DFT results

MgAl2O4 spinel [Fd-3m], -0.8% uniaxial strain along [110] / r²SCAN (remark: without LO-TO splitting) / highest phonon wavenumber at q = 0 (without LO–TO splitting): 778 cm^-1; vs experiment: unstrained MgAl2O4 (cubic spinel, Fd-3m): highest zone-centre phonon 782 cm⁻¹ (single crystal, Raman spectroscopy)